First-principles data

We ran WC on PdNiIn3 (P3m1) (uniaxial strain ∥ [11-20]: +1.5%, transverse dimensions constant) and found that its calculated band-gap energy is 0.00 eV. When CsRbPtCl6 (F-43m) (under 3 GPa) is calculated with DFT (PBE), the calculated band-gap energy is 1.65 eV. When SnReS4 (P3m1) (under 1 GPa) is calculated with vdW-DF2, the calculated band-gap energy is 0.00 eV. We ran DFT-LDA on a two-dimensional crystal of GeBiSbTe4 (+4% in-plane uniaxial strain perpendicular to the shortest lattice vector) and found that its calculated band-gap energy is 0.50 eV. We ran SCAN on CdSnO3 (Pnma) and found that its calculated band-gap energy is 1.43 eV. In experiments on CdSnO3 (Pnma), the band gap is 3.0 eV (powder). When ordered Ta1.5Nb0.5O5 (Amm2) is calculated with r2SCAN meta-GGA, the calculated band-gap energy is 3.20 eV. When Ge5Si9 (Cm) (+1.2% shear strain between [001] and [010]) is calculated with GFN1-xTB (tight binding), the calculated band-gap energy is 0.33 eV. We ran DFT (PBE) on Y2TaNbO8 (P2) (under 12 GPa) and found that its calculated band-gap energy is 3.61 eV. When AgAs (P63/mmc) is calculated with DFT (PBE), the calculated band-gap energy is 0.00 eV. When ordered Sn0.125Ge0.875 (R3) (+1.2% isotropic strain within the (0001) plane) is calculated with GFN1-xTB (tight binding), the calculated band-gap energy is 0.00 eV. In experiments on Sn0.125Ge0.875 (alloy, Fd-3m), the band gap is 0.44 eV (film, 295 K, micro-photoluminescence peak of the direct band-edge emission). When ordered Na0.5Li2.5P (P3m1) (ε_biax = +2% in the (0001) plane, all other strains zero) is calculated with GW (G₀W₀@PBE), the calculated band-gap energy is 1.75 eV. When Pb2LaTaO6 (Pmm2) is calculated with HSE06 hybrid DFT, the calculated band-gap energy is 2.81 eV. When W2MoO9 (P-3m1) (+2.4% isotropic strain within the (11-20) plane) is calculated with HSE06@PBE, the calculated band-gap energy is 1.97 eV. We ran HSEsol on ordered In0.25Ga0.75Sb (R3m) and found that its calculated band-gap energy is 0.54 eV. In the lab, In0.25Ga0.75Sb (alloy, F-43m) shows a band gap of 0.5 eV (polycrystal, 300 K, electrical and optical). We ran HSEsol on sulvanite Cu3NbS4 (P-43m) (+1% uniaxial deformation along [001]) and found that its calculated band-gap energy is 2.65 eV. We ran DFT (PBEsol) on PtCo2Al6 (Immm) and found that its calculated band-gap energy is 0.00 eV. When Pb2Ge5Si5 (P3m1) (+1.6% biaxial strain in the (0001) plane) is calculated with DFT (PBE), the calculated band-gap energy is 0.00 eV. When InGaAl2O6 (R3) (R3 site ordering, fraction of unlike pairs = 62%) is calculated with PBE0@PBE, the calculated band-gap energy is 5.61 eV. When GeSi5 (P3m1) (+1.5% biaxial strain in the (0001) plane) is calculated with GW (G₀W₀@PBE), the calculated band-gap energy is 0.92 eV. We ran DFT-LDA on GaAl3B2N6 (P3m1) (under 8 GPa) and found that its calculated band-gap energy is 3.71 eV. We ran r²SCAN+rVV10 on Au2GeS3 (Cc) and found that its calculated band-gap energy is 0.33 eV. We ran GW (G₀W₀@PBE) on NaInTe2 (I4/mcm) and found that its calculated band-gap energy is 1.28 eV. When GeSe2 (P42/nmc) (same cell size and shape as GeS2) is calculated with HSE06 hybrid DFT, the calculated band-gap energy is 1.22 eV. As measured, unstrained GeSe2 (P21/c) has a band gap of 2.74 eV (at an unstated temperature). We ran DFT (PBE) on SrPbTi2O6 (Pmm2) and found that its calculated band-gap energy is 2.26 eV. Experiment gives Pb0.5Sr0.5TiO3 (alloy) an optical gap of 3.55 eV (film).